Simulation summary

Compound, Symmetry, Case, Functional, Remark, Result, measured
tetragonal CdZnGe2As4, #82, -, r²SCAN, -, theoretical band gap 0.32 eV, -
trigonal Li3LaAs2, #164, -, HSE, -, theoretical band gap 0.86 eV, -
trigonal NbVS3, #165, -, r2SCAN+rVV10, -, net spin moment 0.07 μ_B/atom, -
tetragonal W4Mo, #87, (321) surface, r²SCAN, -, surface formation energy 3.74 J m⁻², -
monoclinic ZrTiO4, #15, -, AFQMC on cohesion (against r2SCAN), -, AFQMC correction to the cohesive energy 0.00 eV/atom, -
monoclinic BaLaFeMoO6, #11, -, r2SCAN+U, -, ρ_calc 6.70 g/cm³; formation energy with respect to competing phases 50 meV atom⁻¹, -
cubic Fe3Rh, #225, (210) surface, r²SCAN, -, electron work function 4.23 eV, -
tetragonal Ba2PtSiO6, #76, -, r²SCAN, -, net spin moment 0.00 μ_B/atom, -
tetragonal MnAl, #141, -, r²SCAN, -, mean atomic volume 13.9 A^3/atom, -
marcasite-type CoTe2, -, (010) surface, r2SCAN+D4, -, surface formation energy 0.61 J m⁻², -
rhombohedral Cd4MnFe4Al6S20, #166, -, HSE, -, theoretical band gap 1.09 eV, -
VCr2As3, P63/mcm, -, r²SCAN, -, net spin moment 0.00 μ_B/atom, -
soddyite (U2SiO8·2H2O), -, -, r2SCAN+rVV10, -, ρ_calc 5.21 g/cm³; formation energy with respect to competing phases 13 meV atom⁻¹; cohesive energy 5.65 eV/atom, "density 5.088 g/cm³ (soddyite, from X-ray cell)"
tetragonal CaY4Co4RuC5, #84, -, r²SCAN, -, ρ_calc 5.59 g/cm³; formation energy with respect to competing phases 62 meV atom⁻¹; cohesive energy 5.73 eV/atom; DOS at the Fermi level 0.37 per eV per atom, -
ScSn2SbS6, P21/c, -, HSE06+D3, -, theoretical band gap 1.55 eV, -
monoclinic Ti2OsO6, #14, -, r2SCAN+U, -, heat of formation -2.56 eV/atom, -
MnN, F-43m, -, r²SCAN, -, "site magnetic moment (max.) 2.84 μB; saturation magnetic polarisation Js 0.00 T; magnitude of the spin polarisation of the Fermi-level density of states 0.00 %; lowest energy among non-FM spin configurations, referenced to FM -151 meV per magnetic atom", "MnN (theta-MnN, tetragonally distorted NaCl type, I4/mmm): ordered moment 3.3 μB (for Mn, 300 K, neutron powder diffraction)"
tetragonal K3SrF5, #129, -, r²SCAN, -, mean atomic volume 17.5 A^3/atom, -
hexagonal Ti3Mn3Ge2Si, #189, (10-10) surface, r²SCAN, -, electron work function 3.88 eV, -
LiGd2HI4, Pmma, -, r²SCAN, -, ρ_calc 6.03 g/cm³; formation energy with respect to competing phases 100 meV atom⁻¹; cohesive energy 3.38 eV/atom, -
half-Heusler LiCaAs, F-43m, (331) surface, r²SCAN, may be polar, surface formation energy 0.68 J m⁻², -
rhombohedral TaWC2, #166, -, r²SCAN, -, net spin moment 0.00 μ_B/atom, -
trigonal Co3RhBi4, #164, -, r2SCAN+rVV10, -, elastic shear modulus 43 GPa; tensile modulus 111 GPa, -
orthorhombic SrFe5OsO11, #62, -, r2SCAN+U, -, bulk modulus 179 GPa, -
orthorhombic Pt3AgO, #47, -, r²SCAN, -, net spin moment 0.00 μ_B/atom, -
orthorhombic SrW4Ge, #51, -, r²SCAN, the magnetic order is undecided, net spin moment 0.02 μ_B/atom, -
monoclinic MnMoO4, #4, -, r2SCAN+U, -, mean atomic volume 10.9 A^3/atom, MnMoO4 (C2/m): volume 14.23 Å³/atom (diffraction)
orthorhombic LiNiN, #26, -, r²SCAN, -, mean atomic volume 12.7 A^3/atom, -
tetragonal CsMn2P2, #139, -, r²SCAN, -, mean atomic volume 24.4 A^3/atom, volume 23.87 Å³/atom (diffraction)
Mn8Si, P21/m, -, r²SCAN, -, ρ_calc 6.45 g/cm³; formation energy with respect to competing phases 28 meV atom⁻¹; cohesive energy 3.49 eV/atom; DOS at the Fermi level 0.51 per eV per atom, -
monoclinic MnFeF6, #15, -, HSE, -, theoretical minimum direct energy gap 3.15 eV; ρ_calc 3.41 g/cm³; formation energy with respect to competing phases 14 meV atom⁻¹, -
monoclinic SrRh2Se4, #13, -, r²SCAN, -, heat of formation -0.87 eV/atom, -